formula & symmetry & case & functional & remark & result & measured \\
\hline
Ca4Zn2N2BiSb & P4/mmm & P4/mmm order with 100% unlike pairs & HSE06 & doubtful: it includes the strain energy of another functional's geometry & relative energy vs. I4/mmm ordering -0.887 meV/atom & - \\
ZnCu7 & Fm-3m & - & PBEsol & - & DOS within ~0.2 eV of E$_F$ 0.306 states/eV per atom & - \\
GeSb$_2$Se$_2$Te$_2$ & #166 & - & MACE-MPA-0 (machine-learned potential) & - & enthalpy of formation -0.01 eV per atom & - \\
AgPS$_3$ & #71 & - & HSE06 & - & computed band gap 2.26 eV & - \\
Ti$_4$PbC$_3$ & #194 & - & PBEsol & - & cell volume per atom 12.5 Å3/atom & - \\
Cl1 O4 Sb2 Sc1 & No. 123 & keeping the LuSb2O4Cl lattice & PBEsol & - & bulk modulus 74 GPa & - \\
Cu2Au3Sn & Cmmm & - & HSE12s & - & bulk modulus 113 GPa & - \\
MgGa$_2$GeN$_4$ & #25 & lattice parameters set to MgGa$_2$SnN$_4$ values & AK13 & - & computed band gap 1.35 eV & - \\
Ca2ZrBiO6 & P21/c & - & PBEsol & - & computed band gap 0.00 eV & - \\
FeSi & #221 & - & OFR2 & - & DOS within ~0.2 eV of E$_F$ 0.340 states/eV per atom; mean Fermi velocity ⟨v$_F$⟩ 1.710 10⁵ m/s & - \\
Mg$_2$SiGeO$_6$ & #1 & [001] axis strained uniaxially by -0.75% & r²SCAN & - & E(ε) − E(0) 0.143 meV/atom; axial stress under uniaxial loading (tensile positive) -0.891 GPa & - \\
Mo4 Re1 S9 Te1 & No. 8 & -2.4% isotropic strain within the (001) plane & rVV10 & - & cell volume per atom 19.0 Å3/atom & - \\
H-type La$_2$Si$_2$O$_7$ & #2 & [010] axis strained uniaxially by -0.8% & r²SCAN & - & static relative permittivity 13.9 & - \\
cubic perovskite LaNiO$_3$ & - & - & LDA & doubtful: it includes the strain energy of another functional's geometry & enthalpy of formation -2.52 eV per atom & - \\
Ba$_3$Sc$_4$O$_9$ & #146 & lattice parameters set to Sr$_3$Sc$_4$O$_9$ values & r²SCAN & - & CBM effective mass 1.97 m₀ & - \\
Te$_2$O$_3$F$_2$ & #2 & [100] axis strained uniaxially by +2.4% & r2SCAN+D3(BJ) & - & length of lattice vector a 5.190 angstrom; unit-cell edge length b 6.156 angstrom; unit cell dimension c 6.820 angstrom; D$_{calc}$ 5.656 g/cm3; mean nearest-neighbour (NN) spacing 1.918 angstrom; shortest Te–neighbor distance in the first coordination shell 1.887 angstrom & Te2O3F2 (P-1): a = 5.153, b = 6.257, c = 6.888 Å (single crystal, single-crystal X-ray diffraction, on the paper's own axes) \\